First-principles data

At the vdW-DF-C09 level, a sheet of rhombohedral GeSe (space group R3m) (5 layers) (remark: doubtful) shows a work function of 5.3 eV. Measurements on GeSe (Pnma) find a work function of 5.27 eV (photoemission).
According to HSE06, cubic lead(II) zirconate has a calculated band gap of 3.5 eV.
According to LDA, a free-standing 2D crystal of SnPtS2Se2 (space group Pm) (3 layers) (remark: doubtful) has an electron affinity of 5.6 eV.
At the PBEsol level, Na2ClBr(11-20) surface (space group R-3m) (10.4 Å film) shows an ionization potential of 6.0 eV.
At the PBEsol level, B20 osmium monosilicide shows a calculated widest gap near the Fermi level of 0.504 eV and a calculated gap between filled and empty levels of 0.504 eV. Measurements on it find a band gap of 0.34 eV (direct).
According to PET-MAD-S 1.6+D3(BJ) (machine-learned potential), the (11-20) surface of GaAlAs2 (space group P3m1) (10.0 Å film) has a surface energy of 0.8 J/m².
According to r2SCAN+rVV10, Ge2Sb2Se5 (space group P-3m1) has a calculated band gap of 0.3 eV.
According to rev-vdW-DF2, Pb substituting for In in InBi (space group P4/nmm) (1 in 16) (remark: doubtful: it includes the strain energy of another functional's geometry) has a substitution energy of 0.1 eV.
According to PBE+D3(BJ), a neutral Se monovacancy (VSe) (site 2 of 2) in In4TeSe2S (space group P3m1) (32-atom cell) has a mean outward shift of the defect site's first shell of neighbours of -0.259 Å and a largest shift of a host atom of 0.262 Å.
At the LDA level, the (010) surface of TiCoNi2Si2 (space group Pmc21) (6.8 Å film) shows a density of states within about 0.2 eV of the Fermi level of 0.828 states/eV per atom.
At the LAK level, Cu2InGaO4 (space group P-3m1) shows a calculated widest gap near the Fermi level of 0.844 eV and a calculated gap between filled and empty levels of 0.844 eV.
According to SevenNet-0 (machine-learned potential), a neutral W-on-Mo antisite (WMo) (next to 3 S and 3 Te) in WMoS2Te2 (space group P3m1) (36-atom cell, from the pure elements) (remark: doubtful: it includes the strain energy of another functional's geometry) has a defect formation energy of 0.3 eV.
At the r2SCAN level, InGa2PSbAs (space group P1) shows a volume of 26 Å³ per atom.
According to PET-MAD-S 1.6 (machine-learned potential), Cd8Zn4Se3S5Te4 (space group P1) has a volume of 27 Å³ per atom.
According to PBE, Ba2ZrNbO6 (space group P4/mmm) has a density of states within about 0.4 eV of the Fermi level of 0.203 states/eV per atom.
According to PET-OMAD-S (machine-learned potential), KSn2AsBr2(11-20) surface (space group P-6m2) (6.3 Å film) has a surface energy of 0.3 J/m².
According to PBE, a neutral Si vacancy in NbSiC2 (space group R3m) (28-atom cell) has a density of states within about 0.4 eV of the Fermi level of 0.295 states/eV per atom.
At the AM05 level, NiZrP2 (space group P4/nmm) (remark: doubtful: it includes the strain energy of another functional's geometry) shows an energy of formation of -1.1 eV per atom.
According to revPBE, LaIrGe3(1 0 0) surface (space group I4mm) (6.7 Å film) (remark: doubtful: it includes the strain energy of another functional's geometry) has a surface energy of 0.9 J/m².
At the PBE level, NiCuAl(11-20) surface (space group P3m1) (6.6 Å film) shows a density of states within about 0.2 eV of the Fermi level of 0.786 states/eV per atom.
According to PET-OMat-S (machine-learned potential), a neutral Sb-on-Ga antisite (SbGa) in InGaAsSb (space group P3m1) (36-atom cell, from the pure elements) has a defect formation energy of 1.4 eV.
At the PET-OMat-S (machine-learned potential) level, Hf2TaGe4Si2 (space group C222) shows a volume of 17 Å³ per atom.
At the WC level, a neutral Mn monovacancy (VMn) in manganese diboride (space group P6/mmm) (24-atom cell) shows a density of states within about 0.4 eV of the Fermi level of 0.312 states/eV per atom, a spin polarisation near the Fermi level of 19.48 %, a net spin moment of the cell of 3.706 μB and a largest spin moment on one atom of 2.195 μB.
At the PBE level, a sheet of WSSe (space group P-3m1) (2 layers) shows an ionization potential of 4.5 eV.